DFT results

## RuSmSi (space group P4/nmm, No. 129), biaxial ε$_{∥}$ = +1.6%, (001) plane
DFT-PBEsol results
magnetic moment: 2.02 Bohr magnetons per atom
experiment: unstrained RuSmSi (P4/nmm): saturation moment per atom 0.05 μB (magnetization)

## FeAgNa$_{2}$O$_{3}$ (space group P2$_{1}$/c, No. 14)
PBE+U results
magnetic moment: 0.00 Bohr magnetons per atom

## WVRb$_{2}$O$_{6}$ (space group P4/mmm, No. 123)
DFT-r2SCAN results
magnetic moment: 0.00 Bohr magnetons per atom

## Mn$_{4}$ZnFe$_{3}$O$_{12}$ (space group R$\bar{3}$, No. 148)
DFT-r2SCAN results
magnetic moment: 1.50 Bohr magnetons per atom

## NiAuCo2In2 (space group P3m1)
rSCAN results
magnetic moment: 0.42 Bohr magnetons per atom

## MnGa4 (space group Im-3m), +3% uniaxial strain along [111]
DFT-PBEsol results
magnetic moment: 0.00 Bohr magnetons per atom

## TaTiO$_{4}$ (space group P$\bar{4}$m2, No. 115), at 16 gigapascals
DFT-r2SCAN results
magnetic moment: 0.16 Bohr magnetons per atom

## CrNaSe$_{2}$ (space group R$\bar{3}$m, No. 166)
PBE+U results
magnetic moment: 0.75 Bohr magnetons per atom
experiment: saturation moment per atom 0.75 μB (single crystal, in a saturating field, 2 K, SQUID magnetometry)

## PrNa$_{2}$Te$_{2}$F (space group Cmmm, No. 65)
DFT-PBE results
magnetic moment: 0.34 Bohr magnetons per atom

## TiTe$_{2}$ (titanium ditelluride) (space group Pa$\bar{3}$, No. 205), keeping the HfTe$_{2}$ lattice
DFT-PBEsol results
magnetic moment: 0.09 Bohr magnetons per atom

## CsLiMn3O6 (space group C2)
PBE+U results
magnetic moment: 0.27 Bohr magnetons per atom

## HFeO$_{2}$ (space group P$\bar{1}$, No. 2)
DFT-PBE results
magnetic moment: 0.00 Bohr magnetons per atom

## C14 Laves phase Fe$_{2}$Nb, biaxial ε$_{∥}$ = -3%, (0001) plane
DFT-PBEsol results
remark: doubtful
magnetic moment: 0.17 Bohr magnetons per atom

## TiNbN2 (space group P-6m2)
DFT (LDA) results
magnetic moment: 0.00 Bohr magnetons per atom

## Sn$_{2}$Mn$_{3}$V$_{3}$ (space group Amm2, No. 38), biaxial ε$_{∥}$ = -1.6%, (001) plane
DFT-PBEsol results
magnetic moment: 0.35 Bohr magnetons per atom

## Mg2NiSi2O7 (space group P-421m)
DFT-r2SCAN results
magnetic moment: 0.00 Bohr magnetons per atom

## Sn$_{2}$MoS$_{6}$ (space group C2/m, No. 12), -3.6% biaxial strain in (001), no Poisson relaxation
DFT (LDA) results
remark: doubtful: the run may have ended in a false, metastable or unconverged electronic or spin state
magnetic moment: 0.04 Bohr magnetons per atom

## Cs2OsCl3Br3 (space group Fmm2)
DFT-PBEsol results
magnetic moment: 0.22 Bohr magnetons per atom

## Li2CoMn3O8 (space group R3m), -1% biaxial strain in the (0001) plane
BLYP+U results
magnetic moment: 0.43 Bohr magnetons per atom

## IrLaBa$_{2}$O$_{6}$ (space group Fm$\bar{3}$m, No. 225)
WC results
magnetic moment: 0.20 Bohr magnetons per atom

## Heusler GaMnCo$_{2}$ (space group Fm$\bar{3}$m, No. 225), +1.5% axial strain in the [110] direction
AM05 results
magnetic moment: 1.03 Bohr magnetons per atom
experiment: unstrained GaMnCo2 (L2_1 full Heusler, Fm-3m): saturation moment per atom 0.975 μB (single crystal, 50 K, vibrating sample magnetometry)

## FeNi (space group Pmm2, No. 25)
DFT-r2SCAN results
magnetic moment: 1.74 Bohr magnetons per atom
experiment: Fe0.5Ni0.5 (alloy, Fm-3m): saturation moment per atom 1.65 μB (magnetisation)

## CoCdF$_{4}$ (space group Cmmm, No. 65), AFM stacking of FM (010) layers
PBEsol+U results
magnetic moment: 0.00 Bohr magnetons per atom

## NiRb$_{6}$O$_{4}$ (space group P6$_{3}$mc, No. 186)
PBE+U results
magnetic moment: 0.18 Bohr magnetons per atom

## cubic Heusler Mn$_{3}$Ge
AM05 results
remark: doubtful
magnetic moment: 0.26 Bohr magnetons per atom
experiment: Mn3Ge (D0_22, I4/mmm): saturation moment per atom 0.23 μB (298 K, composition Mn3.4Ge)

## H$_{12}$CuPbN$_{2}$O$_{6}$ (space group P$\bar{1}$, No. 2)
vdW-DF-C09 results
magnetic moment: 0.05 Bohr magnetons per atom

## TiTaN$_{2}$ (space group P$\bar{6}$m2, No. 187)
DFT-r2SCAN results
magnetic moment: 0.24 Bohr magnetons per atom

## GaMn$_{3}$Li$_{2}$O$_{8}$ (space group R$\bar{3}$m, No. 166), at 8 gigapascals
DFT-PBEsol results
magnetic moment: 0.57 Bohr magnetons per atom

## Al$_{2}$FeCrGe$_{2}$ (space group P$\bar{4}$m2, No. 115), biaxial ε$_{∥}$ = +3%, (100) plane
TPSS results
magnetic moment: 0.51 Bohr magnetons per atom

## A-type dysprosium(III) oxide
DFT-r2SCAN results
magnetic moment: 2.00 Bohr magnetons per atom

## Fe$_{2}$BiLaO$_{6}$ (space group R3, No. 146), biaxial ε$_{∥}$ = +2%, (0001) plane
mBJ results
magnetic moment: 0.00 Bohr magnetons per atom

## MnBiSbTe4, sheet, +3.6% biaxial strain in its plane
PBE+U results
magnetic moment: 0.71 Bohr magnetons per atom